[DFT (PBE)] Bi₂RuFeO₆ in R3, under biaxial strain of -2% in the (0001) plane: spin polarization around the Fermi energy = 35.33 %, highest spin moment of any atom = 3.565 Bohr magnetons
[MACE-MPA-0 (machine-learned potential)] PtNiSi₄ in R3̄m, 2.5 GPa: mean atomic volume = 14.8 Å³ per atom
[PBE+D3(BJ)] BiSbSeTe₂ in P2₁/m (remark: without LO-TO splitting): maximum zone-center phonon frequency (no LO-TO splitting) = 170 cm^-1
[DFT (r2SCAN)] SnSiO₄ in P2, uniaxial [010] strain of -2%: E_strained − E_unstrained = 0.834 meV atom⁻¹, uniaxial tensile stress (negative in compression) = -0.646 GPa
[GFN1-xTB (tight binding)] Pb₄SeTe₃ in R3̄m: mean atomic volume = 29.0 Å³ per atom
[DFT (PBEsol)] β-Pt₂Si, under biaxial strain of +1.2% in the (0001) plane: perpendicular strain ε⊥ along the (0001) normal = -1.911 %
[HSE06@PBE] SbSI in Pnma: computed min. direct gap = 2.326 eV [measured: smallest direct gap 1.88 eV (paraelectric, along c, 298 K, E parallel to c, absorption edge)]
[DFT (PBE)] TaWCo₄ in F4̄3m, spin-unpolarized: unit cell dimension a = 6.673 Å, density = 13.43 g/cm³, mean nearest-neighbour (NN) spacing = 2.492 Å
[SCAN] SnGeHf₂O₆, sheet, isotropic in-plane strain of +1.5%: computed min. direct gap = 3.829 eV
[optB88-vdW] TaWAs₂ in Pmm2, under biaxial strain of -3.6% in the (100) plane (remark: without LO-TO splitting): maximum zone-center phonon frequency (no LO-TO splitting) = 280 cm^-1
[WC] HfTi₂MoO₈ in Imm2: density of states N(E) averaged over approximately EF ± 0.4 eV = 0.280 states/eV per atom, spin polarization around the Fermi energy = 74.72 %, highest spin moment of any atom = 1.383 Bohr magnetons
[DFT (PBEsol)] Sr₂Pd₅Cd₅ in P6̄m2: bulk modulus B = 85 GPa
[DFT (LDA)] Ga2TeSe in R3m, +1% biaxial strain in the (0001) plane: mean atomic volume = 26.4 Å³ per atom
[DFT (PBE)] SnGe₃Te₄ in Cmmm: unit cell dimension a = 8.633 Å, b-axis length = 12.20 Å, cell length c = 4.305 Å, density = 6.205 g/cm³, mean nearest-neighbour (NN) spacing = 3.013 Å
[vdW-DF-C09] Sn3GeO8 in Immm, +1% biaxial strain in the (100) plane: me* = 0.16 m_0
[MACE-MPA-0 (machine-learned potential)] Pt₃Ni₅Si₄ in P3m1: mean atomic volume = 12.7 Å³ per atom
[PET-OMat-S (machine-learned potential)] GeSi3 in P-4m2, -4.5% biaxial strain in the (001) plane, other dimensions held: lowest Γ-point phonon frequency excluding acoustic modes (imaginary reported as negative) = 106.7 cm^-1
[DFT (PBE)] Cu₂NiTi₃S₈ in R3̄m, under biaxial strain of -0.8% in the (0001) plane: density of states N(E) averaged over approximately EF ± 0.4 eV = 0.421 states/eV per atom, spin polarization around the Fermi energy = 10.94 %, highest spin moment of any atom = 0.749 Bohr magnetons, E_strained − E_unstrained = 1.179 meV atom⁻¹, average in-plane normal stress (+ tensile, − compressive) = -1.190 GPa
[GW (G0W0@PBE)] cubic SrTiO3 in Pm-3m, +2% biaxial strain in the (001) plane: computed min. direct gap = 3.457 eV [measured: unstrained SrTiO3 (cubic perovskite, Pm-3m): smallest direct gap 3.77 eV (single crystal, 300 K, spectroscopic ellipsometry)]
[MACE-MPA-0 (machine-learned potential)] Mg₄As₂Se in P4/mmm (remark: without LO-TO splitting): maximum zone-center phonon frequency (no LO-TO splitting) = 255 cm^-1
[DFT (PBE)] Al₂SbBi in Pm, ordered, space group Pm, 56% unlike pairs (remark: doubtful: it includes the strain energy of another functional's geometry): ΔE relative to the Pm ordered structure (44% unlike pairs) = -1.278 meV atom⁻¹
[WC] Ba₂ZrSnO₆ in P4/mmm, under biaxial strain of +2.4% in the (110) plane: computed bandgap = 2.97 eV [measured: unstrained BaZr0.5Sn0.5O3 (alloy, Pm-3m): band gap 4.2 eV (UV-vis diffuse reflectance at room temperature)]
[PET-OMat-S (machine-learned potential)] TiVO₄ in Pmn2₁: mean atomic volume = 10.5 Å³ per atom
[DFT (LDA)] W₂Re₂SSe₇ in P3m1: formation energy = -0.39 eV per atom
[WC] AuZn3 in Pm-3m, on the lattice of AuCu3: density of states N(E) averaged over approximately EF ± 0.2 eV = 0.202 states/eV per atom
[DFT (PBE)] LiMgSn in P6₃/mmc (remark: without LO-TO splitting): maximum zone-center phonon frequency (no LO-TO splitting) = 277 cm^-1
[DFT (LDA)] HfSi3O8 in P2/m: computed min. direct gap = 1.704 eV
[PBE+D3(BJ)] Al2SeS in R3m: computed bandgap = 1.26 eV
[DFT (PBE)] LuYOsZn in F4̄3m: lowest Γ-point phonon frequency excluding acoustic modes (imaginary reported as negative) = 96.89 cm^-1
[hybrid DFT (HSE06)] Ruddlesden–Popper Ba₃Zr₂O₇: computed bandgap = 4.63 eV
[DFT (PBEsol)] AuAgSn3 in C2: formation energy = -0.06 eV per atom
[DFT (PBEsol)] TaCuAl in Cmmm: density = 10.26 g/cm³, mean nearest-neighbour (NN) spacing = 2.730 Å, unit cell dimension a = 3.837 Å, b-axis length = 11.79 Å, cell length c = 3.886 Å, mean distance between the copper site and the 12 closest atoms = 2.749 Å